First-principles data

We ran DFT-LDA on a sheet of HfS2 and found that its computed band gap is 1.00 eV. We ran DFT-LDA on Fe3Co3Pt2 (Pmmm) (+2.25% uniaxial strain along [100], other dimensions held) and found that its DOS within ~0.2 eV of EF is 1.216 states/eV per atom, its spin polarization P close to the Fermi level is -33.20 % and its highest spin moment of any atom is 2.606 Bohr magnetons. As measured, ZrRu (Pm-3m) at ambient pressure has a volume of 17.16 Å³/atom (diffraction). When B2 ZrRu (No. 221) (under an applied pressure of 4 GPa) is calculated with r2SCAN meta-GGA, the atomic volume is 17.0 Å³ per atom. We ran DFT (PBEsol) on Ta4MnS8 (No. 194) (+4.5% [1-100]/[11-20] shear strain) (remark: not the ground state) and found that its mean nearest-neighbour distance is 2.412 Å, its minimum first-shell coordination distance d_min of S is 2.366 Å and its largest S–ligand distance in the first coordination shell is 2.493 Å. When CdZnNCl (No. 156) is calculated with PBE+D3(BJ) (remark: doubtful), the shear modulus (VRH average) is 4.59 GPa, the VRH-averaged elastic modulus E is 13.33 GPa, the elastic constant C11 is 75.11 GPa, the elastic constant C12 is 72.30 GPa, the elastic constant C13 is 19.27 GPa and the elastic constant C33 is 61.72 GPa. When L12 TaCo3 (Pm-3m) (+3% biaxial strain in the (111) plane, other dimensions held) is calculated with EAM (force field), the energy relative to the unstrained structure is 34.21 meV atom⁻¹ and the average of the two in-plane principal stresses (tension taken as positive) is 13.87 GPa. When rhombohedral perovskite KNbO3 (+1.6% (0001) biaxial strain) is calculated with r2SCAN meta-GGA, the harmonic mean of the directional hole effective masses is 1.678 m0, the energy relative to the unstrained structure is 5.336 meV atom⁻¹ and the average of the two in-plane principal stresses (tension taken as positive) is 4.277 GPa. We ran DFT (PBE) on PdPtS2 (No. 25) and found that its atomic volume is 19.2 Å³ per atom. We ran EAM (force field) on 4H-Ag (No. 194) (uniaxially strained by +1.5% along [1-100]) and found that its energy relative to the unstrained structure is 0.972 meV atom⁻¹ and its σ_uniaxial (tensile > 0) is 1.223 GPa. When BiSbTe3 (No. 160) (uniaxially strained by -3% along [11-20]) is calculated with SevenNet-0+D3(BJ) (machine-learned potential), the atomic volume is 32.2 Å³ per atom. When unstrained CdS (phase not stated) is measured, the electron mass is 0.2 m_e (isotropic). When CdS (No. 186) (+1% (10-10) biaxial strain) is calculated with DFT (PBE), the CBM effective mass is 0.12 m0. When a sheet of SnS (at the lattice parameters of SnSe) is calculated with DFT-LDA, the ionization potential is 5.18 eV. We ran SCAN on cubic perovskite SrNbO3 (+2.4% (001) biaxial strain) (remark: doubtful: it includes the strain energy of another functional's geometry) and found that its energy relative to the unstrained structure is 26.76 meV atom⁻¹. When AgAl (Pmmn) (+2.4% biaxial strain in the (010) plane, other dimensions held) is calculated with DFT (PBE), the frequency of the lowest Γ-point optical mode (negative values denote imaginary frequencies) is 83.25 1/cm. We ran PBE0@PBE on Mo4S3Se5 (No. 156) (+1.6% (0001) biaxial strain) and found that its computed band gap is 1.54 eV. We ran DFT (PBEsol) on RbFeBr4 (No. 123) and found that its formation enthalpy is -0.93 eV/atom. In the lab, LiCl (Fm-3m) shows a highest zone-centre phonon of 201 cm⁻¹ (film, far-infrared transmission). We ran PBE+D3(BJ) on rock-salt LiCl (Fm-3m) (+1% biaxial strain in the (001) plane) (remark: without LO-TO splitting) and found that its highest phonon wavenumber at q = 0 (without LO–TO splitting) is 244 1/cm. We ran LDA (VWN) on a sheet of NbMoSe4 (in-plane εxx = εyy = -1.6%) and found that its DOS within ~0.2 eV of EF is 0.728 states/eV per atom. Experiment gives MgO (rock-salt, Fm-3m) at ambient pressure a band gap of 8.0 eV (approximate value). We ran PBE0@PBE on periclase (MgO) (under an applied pressure of 9 GPa) and found that its computed band gap is 7.86 eV. We ran r2SCAN meta-GGA on K2GaBO4 (F-43m) (at 2.5 GPa) (remark: without LO-TO splitting) and found that its highest phonon wavenumber at q = 0 (without LO–TO splitting) is 1071 1/cm. We ran GFN1-xTB (tight binding) on NbWSe4 (No. 187) and found that its atomic volume is 18.3 Å³ per atom. When wurtzite GaAs (P63mc) (+1.5% biaxial strain in the (0001) plane) is calculated with PET-OMAD-S (machine-learned potential), the frequency of the lowest Γ-point optical mode (negative values denote imaginary frequencies) is 53.33 1/cm. We ran r²SCAN+rVV10 on Si2GeO6 (No. 5) and found that its CBM effective mass is 0.51 m0. When RuPdGe (No. 129) is calculated with DFT (PBE), the net spin moment is 0.17 μB/atom. When InGaNAs (No. 160) (+4.5% [0001]/[1-100] shear strain) is calculated with PW91+SOC (remark: doubtful: the k-mesh, or the interpolation on it, may be too coarse), the DOS within ~0.2 eV of EF is 0.100 states/eV per atom. When ZrVS4 (No. 187) (+0.5% (0001) biaxial strain) is calculated with PBE+D3(BJ), the lattice parameter a is 3.374 Å, the c is 11.67 Å, the ρ is 3.902 g/cm3, the mean nearest-neighbour distance is 2.471 Å, the minimum first-shell coordination distance d_min of Zr is 2.531 Å and the largest Zr–ligand distance in the first coordination shell is 2.531 Å. We ran r2SCAN meta-GGA on Ga4TeSe2S (No. 160) (remark: doubtful) and found that its CBM effective mass is 0.14 m0. We ran PBE+U on Ag2Cr9O19 (No. 12) and found that its formation enthalpy is -1.77 eV/atom. When CdZn2Se3 (No. 156) is calculated with DFT (PBE), the compression modulus is 51 GPa. We ran DFT (PBEsol) on Li3Hg (Pm-3m) (on the lattice of Ag3Hg) and found that its mean nearest-neighbour distance is 2.920 Å and its average Li-site bond length (12 nearest neighbors) is 2.920 Å. When WMoN2 (No. 25) (+1% (010) biaxial strain) is calculated with SevenNet-0 (machine-learned potential), the energy relative to the unstrained structure is 3.542 meV atom⁻¹ and the average of the two in-plane principal stresses (tension taken as positive) is 5.360 GPa. When GaAlSb2 (No. 156) is calculated with PW91 (remark: doubtful: the gap is so narrow that the bands may be crossed or inverted), the computed band gap is 0.04 eV.